Simulation summary

Crystal	Symmetry	Functional	Result	experiment
triclinic Na<sub>2</sub>LiMnCl<sub>6</sub>	P1	r2SCAN+U	hole effective mass along a direction 12° from [01−1] 1.5 mₑ; hole effective mass along a direction 12° from [1−1−1] 5.8 mₑ; m* of holes at 14° from the a-axis 9.0 mₑ	-
tetragonal FeAl<sub>2</sub>S<sub>4</sub> (iron thioaluminate)	I-4	DFT-r2SCAN	E<sub>form</sub> -1.05 eV atom⁻¹	-
Sc4Zr5	I4/mmm	DFT-r2SCAN	volume-normalized absorption cross section of a small nanosphere in water (400–700 nm) 18 μm²/μm³; volume-normalized absorption cross section of a small nanosphere in water (700–1350 nm) 5.1 μm²/μm³	-
orthorhombic Ti<sub>12</sub>Sn<sub>3</sub>Bi	Pmmm	DFT-r2SCAN	number of 6s electrons per bismuth atom in filled states 1.6; mean energy of the filled bismuth 6s states measured from the Fermi level -12.22 eV; number of 6p electrons per bismuth atom in filled states 3.8; mean energy of the filled bismuth 6p states measured from the Fermi level -4.02 eV	-
Y8C3NSe4	R-3m	DFT-r2SCAN	free-carrier plasma energy without interband screening 2.93 eV; lowest bare plasma energy over all polarisations 2.59 eV; lowest volume plasmon energy E<sub>p</sub> 0.99 eV; extent of the optically clear region above the plasmon energy 0.42 eV; opaque-surface solar absorptance α<sub>sol</sub> 69 %; visible transmittance T<sub>vis</sub> at a film thickness of 10 nm 51 %	-
monoclinic Mn<sub>3</sub>Cr<sub>3</sub>O<sub>8</sub>	C2/m	r2SCAN+U	band gap pressure coefficient 2.4 meV/GPa; theoretical slope of E<sub>g</sub> versus the natural logarithm of volume -0.43 eV; theoretical direct band gap deformation potential ∂E<sub>g</sub>,dir/∂ln V -0.53 eV; relative change in magnetic moment per unit volumetric strain, (dM/M)/(dV/V) 0.21; inverse volume compressibility 180 GPa	-
Ba3PbFe2O9	P-3m1	r2SCAN+U	average Bader charge of Ba 1.59 e; average Bader charge of Pb 2.12 e; average Bader charge of Fe 1.95 e; average Bader charge of O -1.20 e	-
tetragonal Fe<sub>4</sub>RhPd<sub>4</sub>	I4/mmm	DFT-r2SCAN	volume magnetization μ<sub>0M</sub> 1.42 T; spin polarisation at the Fermi level -46 %	-
monoclinic Ac<sub>3</sub>Re<sub>2</sub>O<sub>10</sub>	C2/m	r2SCAN shifted to the HSE06 gap	n(589 nm) nearly ⊥ ab 2.29; 589 nm refractive index along an indicatrix axis inclined at 8° to b 2.04; real part of the refractive index at 589 nm with the electric field 10° off the a axis 2.29	-
ZrCuSiAs-type LaMnAsO	-	DFT-r2SCAN	principal component of the electric field gradient at the oxygen site 0.52 ×10²¹ V/m²; O-site field-gradient asymmetry parameter 0.00; modulus of the oxygen nuclear quadrupole coupling e²Qq/h 0.322 MHz; maximum oxygen nuclear quadrupole resonance (NQR) frequency 0.097 MHz	-
tetragonal In<sub>2</sub>GeTe<sub>4</sub>	I-42m	r2SCAN+rVV10	E<sub>form</sub> -0.21 eV atom⁻¹	-
CePtSn	Pnma	DFT-r2SCAN	atomic volume 23.4 A^3/atom	CePtSn (Pna21): volume = 23.07 Å³/atom (diffraction)
monoclinic AuO	P2<sub>1</sub>/c	r2SCAN+rVV10	E_above_hull 74 meV/atom; cohesive energy of the solid 3.40 eV atom⁻¹; calculated density 12.19 g/cm³; ΔE<sub>f</sub> with SOC -0.094 eV atom⁻¹	-
tetragonal Sm<sub>5</sub>Ga<sub>3</sub>	P4/ncc	DFT-r2SCAN	average Bader charge of Sm 1.10 e; average Bader charge of Ga -1.83 e	-
hexagonal LaNiIn	P-62m	DFT-r2SCAN	NN Ni–In separation 2.72 Å; NN La–Ni separation 3.04 Å	-
orthorhombic YPd<sub>2</sub>Zn<sub>10</sub>	Fmmm	DFT-r2SCAN	R(450 nm) 55 %; R(550 nm) 61 %; R(633 nm) 70 %; R(650 nm) 71 %	-